DFT results

Calculations on AgCd2InO4 (I-42m) with HSE06 hybrid DFT yield an atomic volume of 16.5 Å³/atom.
With DFT-LDA, we obtain for tetragonal K2Ca2BiAs (P4mm, #99) (-0.75% biaxial strain in the (001) plane) an atomic volume of 34.2 Å³/atom.
With r2SCAN meta-GGA, we obtain for tetragonal TaW2Mo5 (I4/mmm, #139) an atomic volume of 16.0 Å³/atom.
With r2SCAN meta-GGA, we obtain for cubic Ag3Ga (Pm-3m, #221) (-1.6% biaxial strain in the (111) plane) an atomic volume of 16.7 Å³/atom.
Calculations on tetragonal BaSrCa4La2Ni2 (I4/mmm, #139) with r2SCAN+SOC yield an atomic volume of 36.7 Å³/atom.
With DFT (PBEsol), we obtain for cubic MgInGa4O8 (F-43m, #216) an atomic volume of 11.2 Å³/atom.
Calculations on hexagonal Nb2ZnC (P6_3/mmc, #194) (+2% biaxial strain in the (10-10) plane) with WC yield an atomic volume of 14.6 Å³/atom.
Calculations on chalcopyrite cadmium silicon arsenide (I-42d, #122) (+1% biaxial strain in the (100) plane) with mBEEF yield an atomic volume of 24.2 Å³/atom.
With rVV10, we obtain for ZrTi2S3Se3 (P3m1) an atomic volume of 22.3 Å³/atom.
Calculations on perovskite potassium trifluorozincate (Pm-3m, #221) (at 10 GPa) with TPSS yield an atomic volume of 12.4 Å³/atom. Experimentally, KZnF3 (Pm-3m) at ambient pressure has a volume of 13.29 Å³/atom (diffraction).
Calculations on tetragonal RuRh2Pt (I-4m2, #119) with mBEEF yield an atomic volume of 13.7 Å³/atom.
Calculations on tetragonal TiSiC2 (P-4m2, #115) (+1.6% uniaxial strain along [100]) with SCAN yield an atomic volume of 11.8 Å³/atom.
Calculations on hexagonal-diamond germanium with Tersoff (force field) yield an atomic volume of 22.6 Å³/atom. When Ge (Fd-3m) is measured, the volume is 22.63 Å³/atom (diffraction).
Calculations on Mn2CoSn (F-43m) (-2.4% uniaxial strain along [111]) with MACE-MPA-0 (machine-learned potential) yield an atomic volume of 13.6 Å³/atom.
With rSCAN, we obtain for cubic mercuric telluride (F-43m, #216) (+3% uniaxial strain along [111]) an atomic volume of 36.2 Å³/atom. Measurements on unstrained HgTe (F-43m) find a volume of 33.85 Å³/atom (diffraction).
With DFT (PBEsol), we obtain for trigonal calcium zinc oxysulfide (P3m1, #156) an atomic volume of 16.9 Å³/atom.
With DFT (PBEsol), we obtain for tetragonal Cu2TlAlTe4 (I-42m, #121) an atomic volume of 28.7 Å³/atom.
Calculations on tetragonal ZrNbGe2Sb2 (P4mm, #99) with HISS yield an atomic volume of 19.6 Å³/atom.
Calculations on monoclinic CdPbSn2S3Se (Pm, #6) with DFT (PBEsol) yield an atomic volume of 24.2 Å³/atom.
Calculations on orthorhombic IrCoSi2 (Pmn2_1, #31) with PET-OMat-S (machine-learned potential) yield an atomic volume of 13.2 Å³/atom.
Calculations on tetragonal Rh2ZnIn (P4/mmm, #123) with r2SCAN meta-GGA yield an atomic volume of 14.8 Å³/atom.
Calculations on zinc-blende cadmium(II) sulfide (F-43m, #216) with PBEsol+D4 yield an atomic volume of 24.2 Å³/atom. In experiments on CdS (F-43m), the volume is 24.81 Å³/atom (diffraction).
Calculations on scheelite-type calcium tungsten oxide (-2% uniaxial strain along [001]) with r2SCAN meta-GGA yield an atomic volume of 12.8 Å³/atom. Experiment gives unstrained CaWO4 (I41/a) a volume of 13.04 Å³/atom (298 K, diffraction).
Calculations on monoclinic La2AgZn3 (Cm, #8) with SG4 yield an atomic volume of 21.8 Å³/atom.
Calculations on orthorhombic TiRh5 (Cmmm, #65) with PET-MAD-S 1.6 (machine-learned potential) yield an atomic volume of 14.0 Å³/atom.
With SCAN, we obtain for tetragonal NaLiAg2HfS4 (P-42m, #111) (-1% biaxial strain in the (001) plane) an atomic volume of 23.9 Å³/atom.
Calculations on orthorhombic Zr4Ag4Al3Ga (Imm2, #44) with r2SCAN meta-GGA yield an atomic volume of 18.5 Å³/atom.
Calculations on rhombohedral H4SnNBr3 (R3, #146) with MACE-MPA-0 (machine-learned potential) yield an atomic volume of 23.3 Å³/atom.
With r2SCAN+SOC, we obtain for trigonal Y3AsTe2 (P-3m1, #164) (+1.5% biaxial strain in the (0001) plane) an atomic volume of 28.1 Å³/atom.
With AM05, we obtain for L10 TaIr an atomic volume of 15.5 Å³/atom. In experiments on TaIr (Pmma), the volume is 15.47 Å³/atom (diffraction).
With optB88-vdW, we obtain for tetragonal scheelite bismuth orthovanadate an atomic volume of 13.3 Å³/atom. Experiment gives BiVO4 (Pbcn) a volume of 13.51 Å³/atom (diffraction).
With r2SCAN meta-GGA, we obtain for CeSnO4 (P4/mmm) an atomic volume of 12.2 Å³/atom.